{"compound": "VCoS4", "space_group": "Cmmm", "method": "DFT (r2SCAN)", "D(E) averaged from about 0.2 eV below to about 0.2 eV above EF [states/eV per atom]": 0.570}
{"compound": "D023 TiAl3", "space_group": "I4/mmm", "method": "DFT (PBE)", "C33 [GPa]": 210.6, "C44 [GPa]": 83.76, "νH": 0.184, "aggregate compressional wave velocity VP [km s⁻¹]": 8.053, "polycrystalline transverse sound velocity [km s⁻¹]": 5.008, "Debye temperature (elastic) [K]": 654.5}
{"compound": "4H-SiC", "space_group": "P63mc", "system": "-2.4% uniaxial strain along [0001], other dimensions held", "method": "PET-OMat-S (machine-learned potential)", "E(ε) − E(0) [meV per atom]": 10.55, "uniaxial stress σ (positive in tension) [GPa]": -13.58}
{"compound": "TeMoO6", "system": "sheet, on the lattice of WMoO6", "method": "DFT (PBEsol)", "nearest-neighbor distance averaged over all atoms [angstrom]": 1.817, "vertical height h between the lowest and highest atoms [angstrom]": 6.426, "⟨d⟩ from the Te site to its 5 NNs [angstrom]": 1.930}
{"compound": "sinoite (Si2N2O)", "system": "-1% uniaxial strain along [100]", "method": "r2SCAN+rVV10", "calculated minimum direct energy gap [eV]": 5.606}
{"compound": "InSc2YN4", "space_group": "P2/m", "method": "DFT (PBEsol)", "hole eff. mass (directional harmonic avg.) [m0]": 0.395}
{"compound": "Hg3Zr", "space_group": "Pm-3m", "method": "WC", "ΔEf [eV/atom]": -0.20}
{"compound": "Al4CoIr", "space_group": "Cmmm", "system": "+1.5% uniaxial strain along [100]", "method": "DFT (PBEsol)", "maximum distance from Ir to its first-shell neighbors [angstrom]": 2.749, "strain averaged over the two transverse directions [%]": -0.367}
{"compound": "PbCsBr3", "space_group": "Amm2", "method": "DFT (PBEsol)", "energy relative to the Pnma phase [meV per atom]": 10.15}
{"compound": "Ca3NP", "space_group": "Pm-3m", "method": "DFT (PBE)", "conduction-band effective mass [m0]": 0.27}
{"compound": "Zr3Si3N8", "space_group": "P-6", "method": "PET-OMat-S+D3(BJ) (machine-learned potential)", "GH [GPa]": 21.51, "VRH-averaged elastic modulus E [GPa]": 60.37, "C11 [GPa]": 124.0, "C12 [GPa]": 115.0, "C13 [GPa]": 47.85, "C33 [GPa]": 281.4}
{"compound": "LiSe2O2Cl", "space_group": "Imm2", "method": "PBE+D3(BJ)", "remark": "doubtful", "average high-frequency dielectric constant": 4.789, "orientationally averaged refractive index in the long-wavelength limit": 2.188}
{"compound": "PtHfSi2", "space_group": "Pmn21", "system": "-2.4% biaxial strain in the (001) plane", "method": "rev-vdW-DF2", "D(E) averaged from about 0.2 eV below to about 0.2 eV above EF [states/eV per atom]": 0.306}
{"compound": "MnTe", "space_group": "Fm-3m", "method": "DFT (r2SCAN)", "total DOS at the Fermi energy [states/eV per atom]": 0.203, "average electron speed at the Fermi level [10⁵ m/s]": 3.972, "spin polarization P close to the Fermi level [%]": 73.19, "GH [GPa]": 29.93, "VRH-averaged elastic modulus E [GPa]": 75.61, "C11 [GPa]": 94.92, "experimental value": "MnTe (F-43m): Young's modulus 34 GPa (film, nanoindentation on the)"}
{"compound": "Al2CuTi", "space_group": "R3m", "method": "DFT (PBEsol)", "volume [Å^3/atom]": 14.9}
{"compound": "ZnCdMgO3", "space_group": "P3m1", "system": "+4.5% uniaxial strain along [0001]", "method": "PET-OMAD-S (machine-learned potential)", "volume [Å^3/atom]": 13.4}